ordered AlP₀.₇₅As₀.₂₅ (Amm2), biaxial ε∥ = -2.4%, (001) plane; GFN1-xTB (tight binding); V/N: 21 Å^3/atom
boron nitride (P-6m2), pressurized to 1.5 GPa; rev-vdW-DF2; V/N: 9 Å^3/atom [experimental value: BN (F-43m) at ambient pressure: volume = 5.91 Å³/atom (diffraction)]